{"formula": "orthorhombic aluminium antimonate (AlSbO4)", "sg": "Cmmm, no. 65", "case": "start: r²SCAN", "xc": "G0W0@r2SCAN", "smallest direct energy gap from single-shot GW with r²SCAN orbitals and eigenvalues [eV]": 4.70, "Eg,dir − Eg (G0W0 on r2SCAN) [eV]": 0.00}
{"formula": "monoclinic rubidium cyanamide (Rb2CN2)", "sg": "C2/m, no. 12", "case": "start: r²SCAN", "xc": "G0W0@r2SCAN", "smallest direct energy gap from single-shot GW with r²SCAN orbitals and eigenvalues [eV]": 5.49, "Eg,dir − Eg (G0W0 on r2SCAN) [eV]": 0.00}
{"formula": "tetragonal Al2GeTe", "sg": "I-42d, no. 122", "case": "start: r²SCAN", "xc": "G0W0@r2SCAN", "smallest direct energy gap from single-shot GW with r²SCAN orbitals and eigenvalues [eV]": 1.88, "Eg,dir − Eg (G0W0 on r2SCAN) [eV]": 0.00}
{"formula": "trigonal Ta3SI4Cl3", "sg": "P3m1, no. 156", "case": "start: r²SCAN", "xc": "G0W0@r2SCAN", "smallest direct energy gap from single-shot GW with r²SCAN orbitals and eigenvalues [eV]": 1.75, "Eg,dir − Eg (G0W0 on r2SCAN) [eV]": 0.02}
{"formula": "triclinic LiGeTe2", "sg": "P-1, no. 2", "case": "start: r²SCAN", "xc": "G0W0@r2SCAN", "smallest direct energy gap from single-shot GW with r²SCAN orbitals and eigenvalues [eV]": 1.58, "Eg,dir − Eg (G0W0 on r2SCAN) [eV]": 0.29}
{"formula": "orthorhombic MgZn2Te2Se", "sg": "Cmc21, no. 36", "case": "start: r²SCAN", "xc": "G0W0@r2SCAN", "smallest direct energy gap from single-shot GW with r²SCAN orbitals and eigenvalues [eV]": 3.13, "Eg,dir − Eg (G0W0 on r2SCAN) [eV]": 0.00}
{"formula": "trigonal Cd5TeSe4", "sg": "P3m1, no. 156", "case": "start: r²SCAN", "xc": "G0W0@r2SCAN", "smallest direct energy gap from single-shot GW with r²SCAN orbitals and eigenvalues [eV]": 1.04, "Eg,dir − Eg (G0W0 on r2SCAN) [eV]": 0.00, "lab value": "CdSe0.8Te0.2 (alloy, P63mc): band gap = 1.56 eV (film, optical absorption)"}
{"formula": "YInS3", "sg": "P21/m", "case": "start: r²SCAN", "xc": "G0W0@r2SCAN", "smallest direct energy gap from single-shot GW with r²SCAN orbitals and eigenvalues [eV]": 3.56, "Eg,dir − Eg (G0W0 on r2SCAN) [eV]": 0.05}
{"formula": "rosiaite-type calcium metaantimonate", "case": "start: r²SCAN", "xc": "G0W0@r2SCAN", "smallest direct energy gap from single-shot GW with r²SCAN orbitals and eigenvalues [eV]": 5.92, "Eg,dir − Eg (G0W0 on r2SCAN) [eV]": 0.33}
{"formula": "trigonal InSiTe3", "sg": "P-31m, no. 162", "case": "start: r²SCAN", "xc": "G0W0@r2SCAN", "smallest direct energy gap from single-shot GW with r²SCAN orbitals and eigenvalues [eV]": 1.34, "Eg,dir − Eg (G0W0 on r2SCAN) [eV]": 0.27}
{"formula": "orthorhombic Li2SiOS2", "sg": "Cmc21, no. 36", "case": "start: r²SCAN", "xc": "G0W0@r2SCAN", "smallest direct energy gap from single-shot GW with r²SCAN orbitals and eigenvalues [eV]": 5.93, "Eg,dir − Eg (G0W0 on r2SCAN) [eV]": 0.00}
{"formula": "tetragonal MgZnTe2", "sg": "P-4m2, no. 115", "case": "start: r²SCAN", "xc": "G0W0@r2SCAN", "smallest direct energy gap from single-shot GW with r²SCAN orbitals and eigenvalues [eV]": 3.10, "Eg,dir − Eg (G0W0 on r2SCAN) [eV]": 0.00}